Calculated properties

With PBEsol, we obtain for Sn$_{2}$SiGe$_{3}$ (P3m1) an atomic volume of 26.0 Å^3/atom.

Calculations on α-Sn (Fd-3m) with r2SCAN yield an atomic volume of 35.4 Å^3/atom. Experimentally, it has a volume of 34.19 Å³/atom (diffraction).

With MACE-MPA-0 (machine-learned potential), we obtain for HfWV$_{2}$O$_{8}$ (hafnium tungsten vanadium oxide) (Pmmm) an atomic volume of 11.7 Å^3/atom.

With PET-MAD-S 1.6 (machine-learned potential), we obtain for AgSe (silver selenide) (F-43m) an atomic volume of 25.7 Å^3/atom.

Calculations on RuIrNiCu intermetallic (Pmm2) with PBE yield an atomic volume of 12.9 Å^3/atom.

With MACE-MPA-0 (machine-learned potential), we obtain for Ca$_{2}$TiNbO$_{6}$ (calcium titanium niobium oxide) (P4/mmm) an atomic volume of 12.5 Å^3/atom.

With SevenNet-l3i5+D3(BJ) (machine-learned potential), we obtain for ilmenite-type KSbO$_{3}$ an atomic volume of 15.6 Å^3/atom. Experiment gives it a volume of 15.11 Å³/atom (diffraction).

Calculations on Hf$_{2}$Pd intermetallic (I4/mmm) with MACE-MPA-0 (machine-learned potential) yield an atomic volume of 19.5 Å^3/atom. Experimentally, it has a volume of 19.48 Å³/atom (diffraction).

With EAM (force field), we obtain for Al$_{2}$Cu intermetallic (P-3m1) an atomic volume of 13.8 Å^3/atom. Measurements on Al2Cu (I4/mcm) find a volume of 14.96 Å³/atom (diffraction).

With PET-MAD-S 1.6 (machine-learned potential), we obtain for Y$_{2}$Sc$_{3}$N$_{5}$ (yttrium scandium nitride) (C2/m) an atomic volume of 12.7 Å^3/atom.

Calculations on NiSi (nickel silicide) (Pmmn) with PBEsol yield an atomic volume of 11.3 Å^3/atom. Experimentally, NiSi (Pnma) has a volume of 12.09 Å³/atom (diffraction).

Calculations on IrNi2Pt2Al5 (Cm) with PBEsol yield an atomic volume of 14.3 Å^3/atom.

Calculations on In$_{4}$AsP$_{3}$ (P-43m) with PBEsol yield an atomic volume of 26.1 Å^3/atom.

With MACE-MPA-0 (machine-learned potential), we obtain for eta2-AlCu (C2/m) an atomic volume of 14.0 Å^3/atom. In experiments on it, the volume is 14.03 Å³/atom (diffraction).

Calculations on Cd3In2SnO8 (Cm) with MACE-MPA-0 (machine-learned potential) yield an atomic volume of 14.9 Å^3/atom.

With RPBE, we obtain for α-cristobalite GeO$_{2}$ (P4$_{1}$2$_{1}$2) an atomic volume of 16.2 Å^3/atom. Experimentally, GeO2 (P42/mnm) has a volume of 9.23 Å³/atom (diffraction).